Mo4GaSe8 (F-43m): theory against experiment

### Lattice constant a
| source | value | notes |
|---|---|---|
| DFT-r2SCAN | 10.24 Å | calculated |
| DFT-PBE | 10.29 Å | calculated |
| DFT-PBEsol | 10.12 Å | calculated |
| experiment | 10.177 Å | lacunar spinel, powder XRD Rietveld refinement |

### Volume
| source | value | notes |
|---|---|---|
| SevenNet-l3i5 (machine-learned potential) | 21.03 Å³/atom | calculated |
| MACE-MPA-0 (machine-learned potential) | 21 Å³/atom | calculated |
| DFT-r2SCAN | 20.72 Å³/atom | calculated |
| DFT-PBE | 20.94 Å³/atom | calculated |
| DFT-PBEsol | 19.93 Å³/atom | calculated |
| PET-OMat-S (machine-learned potential) | 20.88 Å³/atom | calculated |
| experiment | 20.17 Å³/atom | 100 K, diffraction |
| experiment | 20.17 Å³/atom | diffraction |